Ti₂LaNaO₆ [I4̄2m] by DFT-PBEsol (remark: without LO-TO splitting) → highest Γ-point phonon frequency 818 cm-1
tetragonal TiBaO₃, at 7.5 gigapascals by DFT-PBEsol (remark: without LO-TO splitting) → highest Γ-point phonon frequency 506 cm-1 [expt.: TiBaO3 (P4mm) at ambient pressure: highest zone-centre phonon 515 cm⁻¹ (single crystal, Raman)]
AgNaB₂S₄ [I422] by PET-OMat-S (machine-learned potential) (remark: without LO-TO splitting) → highest Γ-point phonon frequency 728 cm-1
CuCd [Fd-3m] by DFT-PBEsol (remark: without LO-TO splitting) → highest Γ-point phonon frequency 170 cm-1
ReNbS₄ [P6̄m2] by r²SCAN+rVV10 (remark: without LO-TO splitting) → highest Γ-point phonon frequency 414 cm-1
SnGe₂TiO₈ [Cmm2] by rigid-ion Morse (force field) (remark: without LO-TO splitting) → highest Γ-point phonon frequency 927 cm-1
ordered CdTe₀.₅Se₀.₅ [P4̄m2], (001) in-plane biaxial strain of -1.5% by DFT-PBE (remark: without LO-TO splitting) → highest Γ-point phonon frequency 157 cm-1
NbZrHf₂O₈ [I4̄2m] by MACE-MPA-0 (machine-learned potential) (remark: without LO-TO splitting) → highest Γ-point phonon frequency 652 cm-1
SnPbTe₂ [P4/mmm], +1.5% [100] uniaxial strain, lateral dimensions fixed by PET-MAD-S 1.6 (machine-learned potential) (remark: without LO-TO splitting) → highest Γ-point phonon frequency 68 cm-1 [expt.: unstrained Pb0.5Sn0.5Te (alloy, cubic rocksalt, Fm-3m): highest zone-centre phonon 41.13 cm⁻¹ (300 K, inelastic neutron scattering)]
ordered Ga₀.₅Al₀.₅As [P3m1], (0001) in-plane biaxial strain of -1% by AM05 (remark: without LO-TO splitting) → highest Γ-point phonon frequency 361 cm-1
ordered Sc₀.₅In₀.₂₅Al₀.₂₅N [P2/m] by DFT (LDA) (remark: without LO-TO splitting) → highest Γ-point phonon frequency 697 cm-1
ordered Cd₀.₅Hg₀.₅S₀.₅Se₀.₅ [R3m], (0001) in-plane biaxial strain of -3% by revPBE (remark: without LO-TO splitting) → highest Γ-point phonon frequency 262 cm-1